{"compound": "V3Te2", "space_group": "I4/mmm", "method": "r²SCAN+rVV10", "maximum magnetic moment on an individual atom [Bohr magnetons]": 1.40, "magnetisation μ_0M [T]": 0.10, "Fermi-level spin polarization magnitude [%]": 5, "FM stabilisation energy against the most favourable competing order [meV per magnetic atom]": -21}
{"compound": "IrY3 (010) surface", "space_group": "Pnma", "method": "r²SCAN", "surface energy per unit area [J/m^2]": 1.02}
{"compound": "TaB", "space_group": "Cmcm", "system": "(150) surface", "method": "r²SCAN", "surface energy per unit area [J/m^2]": 3.68}
{"compound": "ScNi2", "space_group": "Fd-3m", "system": "(331) surface, no spin", "method": "r²SCAN", "surface energy per unit area [J/m^2]": 2.08}
{"compound": "chalcopyrite-type CuPN2 (213) surface", "method": "r²SCAN+rVV10", "remark": "may be polar", "surface energy per unit area [J/m^2]": 1.89}
{"compound": "Al2Fe6B", "space_group": "Fm-3m", "method": "r²SCAN", "crystal density [g/cm³]": 6.28, "energy relative to the most stable decomposition products [meV atom⁻¹]": 151, "cohesive energy of the solid [eV atom⁻¹]": 4.68, "D(E_F) [per eV per atom]": 0.80}
{"compound": "V2LiN3", "space_group": "Cmcm", "system": "bands: pbesol", "method": "PBEsol+Gutzwiller", "Gutzwiller mass enhancement m*/m": 1.10, "Sommerfeld coefficient γ per formula unit in the Gutzwiller approximation [mJ/(mol K²)]": 9.9, "single-component local moment m_rms of the most magnetic site within the Gutzwiller approximation (GA) [Bohr magnetons]": 1.61}
{"compound": "perovskite RuYO3", "method": "r²SCAN", "cell volume per atom [Å3/atom]": 11.4}
{"compound": "ilmenite-type SnCaO3", "method": "r²SCAN, at 300 K with vibrations", "V(300 K) from r2SCAN with phonon contributions [Å3/atom]": 13.51, "experiment": "volume 13.29 Å³/atom (diffraction)"}
{"compound": "Mo3Li4O8", "space_group": "C2", "method": "r²SCAN+U", "cell volume per atom [Å3/atom]": 10.8}
{"compound": "Gd2O2Te", "space_group": "I4/mmm", "method": "HSE06", "calculated energy gap [eV]": 2.00}
{"compound": "SnP2S6 (0001) surface", "space_group": "R3", "method": "r²SCAN+rVV10", "surface energy per unit area [J/m^2]": 0.13}
{"compound": "AlCo2Y2 (013) surface", "space_group": "Immm", "method": "r²SCAN", "surface energy per unit area [J/m^2]": 1.36}
{"compound": "Ni7Fe5", "space_group": "C2/m", "method": "PBEsol+DMFT at 600 K with a fixed double counting", "share of the density of states projected onto magnetic ions at the poorer gap edge in dynamical mean-field theory (0 if there is no gap or a wide band sets it) [%]": 0.00, "average long-lived magnetic moment of the Fe atoms from DMFT [Bohr magnetons]": 2.19}
{"compound": "Rh2TbGe2 (105) surface", "space_group": "I4/mmm", "method": "r²SCAN", "surface energy per unit area [J/m^2]": 1.38}
{"compound": "Mn11Cu7O24", "space_group": "P1", "method": "r²SCAN+U+rVV10", "bulk modulus [GPa]": 167}